DFT results

tetradymite (Bi2Te2S) in R-3m
functional: HSE06
calculated band gap Eg: 0.60 eV
observed: band gap 0.22 eV (polycrystal, from the Seebeck coefficient against temperature)

ZnBe3Te4 in I-42m
functional: HSE06
calculated band gap Eg: 2.73 eV